We ran r2SCAN+SOC on EuMn2P2 [P-3m1, No. 164] and found that its theoretical band-gap energy is 0.00 eV. When EuMn2P2 (trigonal CaAl2Si2-type, P-3m1) is measured, the band gap is 0.68 eV (single crystal, 300 K, FTIR transmission).
When SrPtGe3 [I4mm, No. 107] (+2.4% uniaxial strain along [001]) is calculated with HSE06, the theoretical band-gap energy is 0.00 eV. As measured, unstrained SrPtGe3 (BaNiSn3 type, I4mm) has a band gap of 0 eV (a metal, no gap).
We ran LDA on Rb2CdO2 [Ibam] and found that its theoretical band-gap energy is 1.22 eV.
We ran PBE0 on Ru3As7P5 [P1, No. 1] and found that its theoretical band-gap energy is 2.03 eV.